Computed values

Calculations on CO2 [Pbcn, No. 60] with SevenNet-0+D3(BJ) (machine-learned potential) yield an atomic volume of 14.7 Å³/atom. In the lab, CO2 (Pa-3) shows a volume of 14.82 Å³/atom (150 K, diffraction). Calculations on Cs2YScSe4 [P-3m1] (+3.6% biaxial strain in the (11-20) plane) with BEEF-vdW yield an atomic volume of 33.6 Å³/atom. Calculations on Nb3W2Mo3 [Immm, No. 71] with r²SCAN+rVV10 yield an atomic volume of 16.4 Å³/atom. Calculations on Cu5Ir [Cmmm, No. 65] with N12 yield an atomic volume of 12.1 Å³/atom. With MACE-MPA-0 (machine-learned potential), we obtain for Ge2N2O [Imm2, No. 44] (-1% biaxial strain in the (100) plane) an atomic volume of 13.9 Å³/atom. Experimentally, unstrained Ge2N2O (Cmc21) has a volume of 13.68 Å³/atom (diffraction). With DFT-r2SCAN, we obtain for Pb2HgSTeSe [Cm, No. 8] an atomic volume of 29.0 Å³/atom. With DFT-PBEsol, we obtain for Pd3CuIn2 [P3m1, No. 156] an atomic volume of 16.4 Å³/atom. With Stillinger-Weber (force field), we obtain for Cd3Hg3S2Se4 [P3m1, No. 156] an atomic volume of 26.9 Å³/atom. With DFT-PBEsol, we obtain for Be3HgZn3S7 [R3m, No. 160] an atomic volume of 17.8 Å³/atom. Calculations on SiC [P-4m2] (-1% biaxial strain in the (001) plane) with DFT-r2SCAN yield an atomic volume of 10.4 Å³/atom. Experimentally, unstrained SiC (R3m) has a volume of 10.36 Å³/atom (diffraction). Calculations on MgScIr4 [F-43m, No. 216] with optB88-vdW yield an atomic volume of 16.8 Å³/atom. Calculations on Sr2Pt3ZnGe4 [P-4m2] with DFT-PBEsol yield an atomic volume of 19.4 Å³/atom. Calculations on moschelite (HgI) (at 0.5 GPa) with DFT (LDA) yield an atomic volume of 30.2 Å³/atom. In the lab, HgI (I4/mmm) at ambient pressure shows a volume of 35.39 Å³/atom (diffraction). Calculations on CoNiAl [P3m1, No. 156] with PET-OMat-S (machine-learned potential) yield an atomic volume of 12.1 Å³/atom. With DFT-HSE06, we obtain for ZrNiAgSi2 [I-4m2, No. 119] an atomic volume of 15.1 Å³/atom. With DFT-PBEsol, we obtain for Cu2CdGeTe4 [Ama2, No. 40] an atomic volume of 28.1 Å³/atom.